| Compound | Symmetry | Functional | Result | experiment |
|---|---|---|---|---|
| Y3PdAg2 | P4/mmm | DFT (r2SCAN) | reflectance (450 nm) 32 %; reflectance (550 nm) 40 %; reflectance (633 nm) 51 %; reflectance (650 nm) 54 % | - |
| NaEu3Ti4O12 | Pm | DFT (r2SCAN) | net magnetic moment 1.00 μB per atom | - |
| NiFe3V2(PO4)6 | P1 | r2SCAN+U | shear modulus 39.8 GPa; Young's modulus 110 GPa; Poisson ratio 0.38; density 3.54 g/cm³; hydrostatic bulk modulus 152 GPa; universal anisotropy index 1.1 | - |
| Na4SnTe4 | P212121 | r2SCAN+rVV10 | mean Bader basin volume (Na) 10.8 Å³; mean Bader basin volume (Sn) 24.5 Å³; mean Bader basin volume (Te) 54.1 Å³ | - |
| BaPt2Sn | Pnma | DFT (r2SCAN) | plasma frequency 3.01 eV; rms Fermi velocity 3.99 ×10⁵ m/s; resistivity times mean free path 24.0 ×10⁻¹⁶ Ω m²; lowest plasma frequency 2.31 eV; highest plasma frequency 3.96 eV; resistivity times mean free path along best axis 13.5 ×10⁻¹⁶ Ω m² | - |
| Mg17Ga12 | I-43m | DFT (r2SCAN) | plasma frequency 3.99 eV; rms Fermi velocity 5.88 ×10⁵ m/s; resistivity times mean free path 20.1 ×10⁻¹⁶ Ω m² | - |
| BaF2 (barium fluoride) | P-62m | DFT (r2SCAN) | bulk modulus 68 GPa | BaF2 (Fm-3m): bulk modulus = 58.06 GPa (298 K, ultrasonic) |
| Pd3CuGa4 | R3 | DFT (r2SCAN) | states at the Fermi level per eV per atom of its element (Pd 4d) 0.12; states at the Fermi level per eV per atom of its element (Cu 3d) 0.062; states at the Fermi level per eV per atom of its element (Ga 4s) 0.056; states at the Fermi level per eV per atom of its element (Ga 4p) 0.15 | - |
| MgScVO4 | C2/m | r2SCAN+U shifted to the HSE06 gap | onset of direct absorption at 1 per μm 3.12 eV; calculated onset above band gap 0.07 eV; onset of direct absorption at 10 per μm 3.12 eV; direct absorption at 589 nm 0.00 per μm; efficiency of an ideal solar cell 0.5 μm thick by direct absorption 2.5 % | - |
| Ca2TiGeO6 | P4/mmm | DFT (r2SCAN) | bulk modulus 201 GPa | - |
| SrAu4Sn12 | Im-3 | DFT (r2SCAN) | absorption of a small sphere in water (400 to 700 nm) 11 μm²/μm³; absorption of a small sphere in water (700 to 1350 nm) 2.8 μm²/μm³ | - |
| Ca2Ag3 | R-3m | DFT (r2SCAN) | resistivity times mean free path along worst axis 16.7 ×10⁻¹⁶ Ω m² | - |
| NbWIr2 | P4/mmm | DFT (r2SCAN) | plasma frequency 7.62 eV; rms Fermi velocity 7.31 ×10⁵ m/s; resistivity times mean free path 6.57 ×10⁻¹⁶ Ω m²; lowest plasma frequency 7.34 eV; highest plasma frequency 7.76 eV; resistivity times mean free path along best axis 6.15 ×10⁻¹⁶ Ω m² | - |
| CaCuHg2F8 | P-1 | r2SCAN shifted to the HSE06 gap | refractive index at 589 nm (at 40° from b) 1.61; refractive index at 589 nm (at 36° from c) 1.64; refractive index at 589 nm (at 44° from a) 1.66 | - |
| LaCu4P3 | P4/nmm | DFT (r2SCAN) | plasma frequency 2.89 eV; rms Fermi velocity 5.68 ×10⁵ m/s; resistivity times mean free path 35.1 ×10⁻¹⁶ Ω m²; lowest plasma frequency 2.64 eV; highest plasma frequency 3.02 eV; resistivity times mean free path along best axis 33.3 ×10⁻¹⁶ Ω m² | - |
| VPd2Cu | I4/mmm | DFT (r2SCAN) | nearest neighbours (Pd–Cu) 2.68 Å; nearest neighbours (V–Pd) 2.68 Å | - |
| CuInGa5 | P4/mmm | DFT (r2SCAN) | absorption of a small sphere in water (400 to 700 nm) 3.9 μm²/μm³; absorption of a small sphere in water (700 to 1350 nm) 1.1 μm²/μm³ | - |
| Sr3In4Ga2 | C2/m | DFT (r2SCAN) | formation energy -0.54 eV per atom | - |
| BaAmF5 | C2/c | DFT (r2SCAN) | cohesive energy 5.35 eV/atom; density 7.02 g/cm³; formation energy with spin-orbit coupling -4.120 eV/atom | - |
| Y2RhGe | P21/m | DFT (r2SCAN) | states at the Fermi level per eV per atom of its element (Y 4d) 0.54; states at the Fermi level per eV per atom of its element (Rh 4d) 0.41; states at the Fermi level per eV per atom of its element (Ge 4s) 0.027; states at the Fermi level per eV per atom of its element (Ge 4p) 0.68 | - |
| LuFeB4 | Pbam | DFT (r2SCAN) | field gradient Vzz (Lu) -4.98 ×10²¹ V/m²; field gradient's asymmetry (Lu) 0.02; quadrupole coupling size (Lu) 420 MHz; highest NQR line (Lu) 90.0 MHz; field gradient Vzz (Fe) -1.23 ×10²¹ V/m²; field gradient's asymmetry (Fe) 0.43 | - |
| SmMgTl | P-62m | DFT (r2SCAN) | mean Bader basin volume (Sm) 22.7 Å³; mean Bader basin volume (Mg) 9.1 Å³; mean Bader basin volume (Tl) 47.1 Å³ | - |
| Ca2YHfAs4 | P2/m | DFT (r2SCAN) | states at the Fermi level 0.32 per eV per atom | - |
| TlCeW2O8 | C2/c | r2SCAN+U | sizes of spin moments (with spin-orbit coupling, Ce) 0.93 μB | - |